ScBiFe2O6 (R3) by DFT (PBEsol) -> maximum local spin moment 3.901 μB
ordered W$_{0.5}$Mo$_{0.5}$ (Pmm2, orthorhombic), -1.2% uniaxial deformation along [010] by EAM (force field) -> strain-induced change in total energy 2.553 meV per atom, σ (uniaxial, tension positive) -4.285 GPa
In1 N4 Sc2 Y1 (I-4m2, tetragonal), -1.6% uniaxial deformation along [110] by DFT (PBEsol) -> atomic volume 12.3 Å³/atom
Ag1 Cu1 O1 (Cmme, orthorhombic), +1% uniaxial deformation along [001] by DFT (PBE) -> atomic volume 16.1 Å³/atom
Al3 As2 P1 (P3m1, trigonal) by PET-OMAD-S (machine-learned potential) -> bulk elastic modulus 72 GPa
Co1 Cu1 Fe1 Pd1 (Pmmm, orthorhombic) by EAM (force field) (remark: doubtful: it relaxed to a cell whose proportions differ from the given one's by over 8%) -> lowest q = 0 optical phonon frequency ν$_{opt}$ (minus sign if imaginary) 139.6 1/cm
N8 V1 W7 (P3m1, trigonal) by r2SCAN meta-GGA -> theoretical E$_g$ 0.00 eV
CaF2-type cobalt disilicide by LDA (VWN) -> N(E) within ~0.2 eV of E$_F$ 0.350 states/eV per atom, average Fermi velocity 7.387 10⁵ m/s
ordered Sn$_{0.125}$Si$_{0.875}$ (P-43m, cubic), lattice fixed to that of Si$_7$Ge by DFT (PBE) -> average nearest-neighbor distance ⟨d$_{NN}$⟩ 2.368 Å, mean distance between the tin site and the 4 closest atoms 2.503 Å
Al1 Au1 O2 (C2/m, monoclinic), lattice fixed to that of AuCrO$_2$ by DFT-LDA -> theoretical E$_g$ 0.50 eV
phenacite-type trigermanium tetranitride by DFT (PBEsol) -> static k value 10.2 [measured: Ge3N4 (amorphous): static permittivity 8 (CVD film)]
orthorhombic zinc silicon nitride by PBE+D3 (remark: doubtful: it includes the strain energy of another functional's geometry) -> formation enthalpy -0.90 eV per atom
ordered Hf$_{0.25}$Zr$_{0.75}$O$_2$ (P1, triclinic) by DFT (PBEsol) (remark: doubtful: it includes the strain energy of another functional's geometry) -> formation enthalpy -3.55 eV per atom
Ti3Hg (Pm-3m) by DFT (PBE) -> N(E) within ~0.2 eV of E$_F$ 1.288 states/eV per atom, average Fermi velocity 2.109 10⁵ m/s, G$_H$ 48.65 GPa, VRH-averaged elastic modulus E 128.0 GPa, c$_{11}$ 162.6 GPa, c$_{12}$ 92.17 GPa
S2 Se2 V1 W1 (P-6m2, hexagonal) by PBE+D3(BJ) -> atomic volume 18.3 Å³/atom
cubic perovskite RbFeF$_3$ by RPBE (remark: not the ground state; doubtful: it includes the strain energy of another functional's geometry) -> formation enthalpy -2.15 eV per atom
Li1 Zn2 (P6/mmm, hexagonal) by PBE+D3(BJ) (remark: without LO-TO splitting) -> top zone-centre optical mode 320 1/cm
Hf1 N1 Ru1 (Pm, monoclinic) by r2SCAN meta-GGA -> mean distance between the ruthenium site and the 3 closest atoms 2.112 Å
Fe2 Mn1 (I4/mmm, tetragonal), -3% uniaxial deformation along [110] by DFT (PBEsol) (remark: doubtful) -> N(E) within ~0.2 eV of E$_F$ 1.100 states/eV per atom, average Fermi velocity 3.229 10⁵ m/s, DOS spin polarization near E$_F$ -9.67 %, maximum local spin moment 1.557 μB, strain-induced change in total energy 4.654 meV per atom, σ (uniaxial, tension positive) -4.911 GPa
N3 Sc2 Y1 (C2/c, monoclinic) by DFT (PBEsol) -> atomic volume 12.3 Å³/atom
Ge2 Pb1 Sn1 (P-4m2, tetragonal), ε = -3% along [001], all other strain components zero by DFT (PBEsol) -> average nearest-neighbor distance ⟨d$_{NN}$⟩ 2.649 Å, shortest bond length from Ge to its first coordination sphere 2.637 Å, largest Ge–ligand distance in the first coordination shell 2.687 Å
KSrBr3 (P4/mbm) by PBE+D3+SOC -> theoretical E$_g$ 3.91 eV
Co3 Ir2 Ru1 (P3m1, trigonal) by DFT (PBE) -> formation enthalpy 0.08 eV per atom
K2HCl (P4/mbm), on the lattice of Tl2HCl by DFT (PBE) -> theoretical E$_g$ 3.34 eV
PtCoSi (Pm) by RPBE -> net magnetic moment μ 0.31 μ_B/atom
Bi1 Li2 O6 Sb1 (R3, rhombohedral) by PET-MAD-S 1.6+D3(BJ) (machine-learned potential) -> bulk elastic modulus 130 GPa
B2 La1 S6 Sc1 (R-3, rhombohedral) by r2SCAN meta-GGA -> atomic volume 22.0 Å³/atom
NaNbO3 (Pm-3m) by CHGNet 0.3.0 (machine-learned potential) -> atomic volume 12.9 Å³/atom [measured: volume 12.24 Å³/atom (diffraction)]
B33 ZrNi (Cmcm, orthorhombic), under an applied pressure of 5 GPa by DFT (PBEsol) -> atomic volume 15.7 Å³/atom [measured: ZrNi (Cmcm) at ambient pressure: volume 16.65 Å³/atom (diffraction)]
BaSrZrRuO6 (Pmmm) by MACE-MPA-0 (machine-learned potential) (remark: without LO-TO splitting) -> top zone-centre optical mode 714 1/cm
ordered In$_{0.75}$Ga$_{0.25}$N (P2/m, monoclinic) by DFT (PBE) -> N(E) within ~0.4 eV of E$_F$ 0.044 states/eV per atom
K2SnBr6 (P21/c) by r2SCAN meta-GGA -> energy relative to the Fm-3m phase -16.37 meV per atom